First-principles data

With PBE+D3(BJ), we obtain for Sb2S3 (C2/m) (-1.5% biaxial strain in the (001) plane) a distance from Sb to its farthest first-shell neighbor of 2.848 Å and a strain perpendicular to the (001) plane of 1.889 %.
Calculations on orthorhombic Zn2AlPtEu (Imm2) with DFT-PBEsol yield a volume per atom of 19 A^3/atom.
With revPBE, we obtain for tetragonal PdCo2Fe (P4mm) a magnetization M of 1.6 μB per atom.
Calculations on cubic niobium nitride (Fm-3m) with PW91 yield a volume per atom of 11 A^3/atom. Measurements on it find a volume of 10.50 Å³/atom (diffraction).